First-principles data

* NbMoGe4 (space group C2/m): HSE03 mean atomic volume 16 Å³/atom
* intermetallic SrSc3Zn2 (space group #123): DFT-PBEsol bulk resistivity at room temperature 77 μΩ-cm
* Ti3Ge (space group Pm-3m): optPBE-vdW calculated electronic band gap 0.0 eV
* CsPdCl3 (cesium palladium chloride) (space group #12): DD-r2SCANH calculated electronic band gap 5.2 eV
* CrB-type BV, ε_biax = +1.2% in the (100) plane: PBEsol+DMFT calculated electronic band gap 0.0 eV; vs measured: unstrained BV (Cmcm): band gap = 0 eV (metallic, no gap)
* intermetallic ZrAg2In (space group #99): SCAN enthalpy of formation -0.2 eV/atom
* intermetallic CoSn2 (space group #225), ε_biax = +0.5% in the (001) plane: WC mean atomic volume 19 Å³/atom; vs measured: unstrained CoSn2 (I4/mcm): volume = 18.42 Å³/atom (diffraction)
* CsKBi2O5 (cesium potassium bismuth oxide) (space group #1): DFT (LDA) electron effective mass m* 1.27 m0
* Al2As2Cs2S (space group #12), at 2 GPa: hybrid DFT (HSE06) minimum optical phonon frequency ω_min at the Γ point (imaginary modes negative) 53.17 cm^-1
* NbW4TiC6 (niobium tungsten titanium carbide) (space group #187): DFT-PBEsol enthalpy of formation -0.2 eV/atom
* MoNbSe3Te (space group #156), ε_biax = -3% in the (0001) plane: rVV10 (remark: without LO-TO splitting) highest Γ-point phonon frequency 299 cm^-1
* HgGaAlS3Se (space group P1), -2% biaxial strain in the (010) plane: DFT (r2SCAN) minimum optical phonon frequency ω_min at the Γ point (imaginary modes negative) 50.65 cm^-1, average ε∞ 6.104, long-wavelength refractive index n∞ averaged over polarisation directions 2.470
* InS (indium sulfide) (space group #58): PBEsol on HSE06 bands + SOC orientation-averaged electron mobility at 300 K 98.20 cm² V⁻¹ s⁻¹, electron mobility (strain-plane average, 300 K) 105.5 cm² V⁻¹ s⁻¹, μn (300 K, normal to strain plane) 83.51 cm² V⁻¹ s⁻¹, directionally averaged hole mobility at 300 K 64.71 cm² V⁻¹ s⁻¹, μp (∥ strained plane, avg., 300 K) 66.00 cm² V⁻¹ s⁻¹, out-of-plane hole mobility at 300 K (normal to the strain plane) 62.12 cm² V⁻¹ s⁻¹; vs measured: electron mobility = 50 cm²/(V s) (orthorhombic)
* Na2Pb2S3 (sodium lead sulfide) (space group #12): HSE12 calculated minimum direct band gap 2.301 eV
* YScIn2N4 (yttrium scandium indium nitride) (space group #166), -0.8% [0001] uniaxial strain: DFT (LDA) calculated electronic band gap 1.9 eV
* Hf3N4 (hafnium nitride) (space group #12): hybrid DFT (HSE06) calculated electronic band gap 1.9 eV; vs measured: Hf3N4 (I-43d): band gap = 1.8 eV (at an unstated temperature, by x-ray absorption and emission)
* ordered Cs0.5Rb0.5NaS (space group #99): DFT (r2SCAN) mean atomic volume 29 Å³/atom
* ordered BaEuIn0.5Ga1.5Al2 (space group #107): DFT-PBEsol total magnetic moment per atom 1.2 Bohr magnetons per atom
* intermetallic VMn2 (space group #139): BEEF-vdW C13 150.4 GPa, C33 435.7 GPa, C44 99.83 GPa, Poisson's ratio (Hill) 0.297, polycrystalline longitudinal elastic wave velocity vl 7.245 km/s, speed of sound (shear waves, polycrystal) 3.895 km/s
* NbO8Si2Y (space group #82): PET-OMat-S+D3(BJ) (machine-learned potential) mean atomic volume 10 Å³/atom
* hexagonal GaS, +3% [11-20] uniaxial strain: HSE06+D3 calculated minimum direct band gap 2.486 eV, strain energy per atom 6.289 meV atom⁻¹, uniaxial stress (tension positive) 2.947 GPa; vs measured: unstrained GaS (P63/mmc): smallest direct gap = 3.05 eV
* Co6GeSi2Zn3 (space group #65), ε_biax = -2% in the (001) plane: HSE12 mean atomic volume 11 Å³/atom
* half-Heusler TiIrAs (space group F-43m), -0.5% biaxial strain in the (001) plane: vdW-DF-C09 strain energy per atom 0.514 meV atom⁻¹, half-trace of the in-plane stress tensor (compression negative) -0.984 GPa
* YAgCuSi2 (space group I-4m2): PET-OMAD-S (machine-learned potential) C44 66.90 GPa, Poisson's ratio (Hill) 0.277, polycrystalline longitudinal elastic wave velocity vl 5.435 km/s, speed of sound (shear waves, polycrystal) 3.019 km/s, Debye temperature from elastic wave velocities 392.5 K